DFT results

We ran DFT (PBE) on AlInNAs (P3m1) (remark: doubtful: the cell and its end members may not have kept one structure) and found that its mixing energy relative to Al2NAs and In2NAs in the P3m1 structure is -72.35 meV per atom. When the point defect Ge_{As} in chalcopyrite BeSiAs2 (on 1 of 16 sublattice sites) is calculated with r2SCAN meta-GGA (remark: doubtful), the net spin magnetisation per cell is 0.225 Bohr magnetons and the maximum local spin moment is 0.057 Bohr magnetons. We ran DFT (PBEsol) on the (100) surface of Co2HfSi2 (I4/mmm) (5.5 Å film) and found that its average nearest-neighbour interatomic distance is 2.308 Å, its extent of the slab's atomic coordinates along the surface normal is 3.997 Å and its smallest interatomic separation is 2.155 Å. When the point defect Cu_{Pd} in pyrite-type PdSe2 (on 1 of 8 sublattice sites) is calculated with PW91 (remark: doubtful: it includes the strain energy of another functional's geometry), the substitution energy is 0.5 eV. We ran PBE+D3(BJ) on a 2D form of InS (P6_3/mmc) (number of layers: 1) and found that its computed lowest direct bandgap is 2.005 eV. Measurements on bulk InS (Pnnm) find a smallest direct gap of 2.45 eV (single crystal, 290 K, electroreflectance). When InGa2As3 (100) (I-4m2) (film 4.2 angstroms in thickness) is calculated with rVV10, the surface energy per unit area is 0.6 J m-2. We ran mBJ on In2GaAlO6 (R3) and found that its orientationally averaged effective hole mass (harmonic average) is 2.148 mₑ. We ran r²SCAN+D3(BJ) on SnWO4 (110) (I4_1md) (film 4.8 angstroms in thickness) (remark: doubtful: it includes the strain energy of another functional's geometry) and found that its surface energy per unit area is 0.0 J m-2. We ran PBE+U on wolframite-type NiWO4 (001) (film 5.0 angstroms in thickness) (remark: doubtful: it includes the strain energy of another functional's geometry) and found that its surface energy per unit area is 1.0 J m-2. When Rb2MgZnH6 (Fm-3m) is calculated with DFT-LDA, the average volume per atom is 12 A^3/atom. We ran r2SCAN meta-GGA on BaSrZr2O6 (I-42m) and found that its computed E_gap is 4.1 eV. When hcp Ti (11-20) (film 7.3 angstroms in thickness) is calculated with DFT-LDA, the electron work function is 3.2 eV. When Ti (P63/mmc) is measured, the work function is 4.33 eV (clean surface in vacuum). We ran DFT (PBEsol) on the point defect Ba_{La} (site 2 of 2) in LiLa4AuO8 (Cmmm) (on 1 of 8 sublattice sites) and found that its lattice parameter a is 5.722 Å, its cell length b is 12.55 Å, its c lattice constant is 5.735 Å, its avg. dopant–NN distance (4 neighbors) is 2.564 Å and its volume change per atom is 2.421 %. When the point defect Va_{Mn}⁰ in AuMnSn (F-43m) (relative to the pure elements, supercell of 24 atoms) is calculated with DFT (PBE), the formation enthalpy is 0.4 eV. We ran DFT-LDA on the (10-10) surface of Ag2In3 (P-3m1) (12.2 Å film) (remark: doubtful: it includes the strain energy of another functional's geometry) and found that its surface energy per unit area is 0.9 J m-2. We ran HSE06@PBE on LaBiAl2O6 (100) (I-42m) (film 10.7 angstroms in thickness) and found that its computed lowest direct bandgap is 3.882 eV. We ran WC on the (110) surface of beta-HgS (F-43m) (10.4 Å film) and found that its computed lowest direct bandgap is 0.774 eV. As measured, HgS (F-43m) has an optical gap of 0.54 eV (film, absorption edge from transmission and reflection). When In5AlN4As2 (Cm) is calculated with DFT (PBE), the DOS within ~0.4 eV of E_F is 0.096 states/eV per atom. When Al3InAsSb3 (11-20) (R3m) (film 4.3 angstroms in thickness) is calculated with DFT (PBEsol), the surface energy per unit area is 0.7 J m-2. When the (001) surface of AuGa (Pnma) (12.6 Å film) is calculated with r2SCAN meta-GGA, the surface energy per unit area is 1.0 J m-2. When the (001) surface of FeB-type HfSi (Pnma) (7.8 Å film) is calculated with DFT (PBEsol), the DOS within ~0.2 eV of E_F is 0.779 states/eV per atom. When the (100) surface plane of Z phase (NbCrN) (film 6.0 angstroms in thickness) is calculated with DFT (PBEsol), the surface energy per unit area is 3.4 J m-2. When a 2D form of InTe (P6_3/mmc) (number of layers: 1) is calculated with r2SCAN meta-GGA, the computed E_gap is 2.0 eV. In experiments on InTe (P63/mmc), the band gap is 1.8 eV (film, 2 layers, scanning tunnelling spectroscopy). We ran DFT-LDA on the (110) surface of CsCl-type RuSi (Pm-3m) (10.2 Å film) and found that its average nearest-neighbour interatomic distance is 2.456 Å, its extent of the slab's atomic coordinates along the surface normal is 8.259 Å and its smallest interatomic separation is 2.407 Å.